DFT results

In3PAsSb (Cm) (under uniaxial strain of +3% in the [100] direction, other dimensions fixed) was studied in PBE+D3(BJ), where its calculated VBM–CBM gap equals 0.00 eV.

CoZn5O6 (P3m1) was studied in GGA-PBEsol, where its average volume per atom equals 11.8 Å³/atom.

Within GGA-PBEsol, Y2AlN3 (I4/mmm) is found to have an average volume per atom of 12.8 Å³/atom.

InTaO4 (Cmmm) was studied in GGA-PBEsol, where its average volume per atom equals 12.4 Å³/atom. Experimentally, InTaO4 (P2/c) has a volume of 11.98 Å³/atom (diffraction).

W4SSe6Te (Cm) (ε_biax = -2.25% in the (100) plane, all other strains zero) was studied in r2SCAN+D3(BJ), where its hole effective mass mh* harmonically averaged over directions equals 1.036 m0, its E_strain equals 16.71 meV/atom and its average in-plane stress (tensile positive) equals -5.889 GPa.

Within GGA-PBE, AlTaC2 (P4/mmm) is found to have a density of states within about 0.2 eV of the Fermi energy of 0.230 states/eV per atom and a mean Fermi speed of 4.956 10⁵ m/s.

Within HSE03, ordered In0.6Ga0.4As (I-4m2) is found to have a calculated VBM–CBM gap of 0.20 eV.

Within GGA-PBEsol, In4NPAs2 (R3m) is found to have a density of states within about 0.2 eV of the Fermi energy of 0.098 states/eV per atom.

Within AM05, full-Heusler Co2MnSi is found to have a density of states within about 0.2 eV of the Fermi energy of 0.319 states/eV per atom, a mean Fermi speed of 4.901 10⁵ m/s, a spin polarization near EF of 88.13 % and a largest on-site spin moment of 2.958 Bohr magnetons. Experiment gives it an ordered moment of 3.57 μB (Heusler, for Mn).

Within PET-OMat-S (machine-learned potential), ordered SnSe0.5Te0.5 (R-3m) is found to have a lowest optical phonon frequency at Γ (imaginary shown as negative) of -29.78 cm-1.

GaBP2 (P3m1) (under uniaxial strain of +2% in the [0001] direction) was studied in GW (G0W0 from PBE), where its calculated VBM–CBM gap equals 0.92 eV.

Ga2AlPAs2 (Cm) was studied in GGA-PBEsol, where its electron band mass equals 0.09 m0.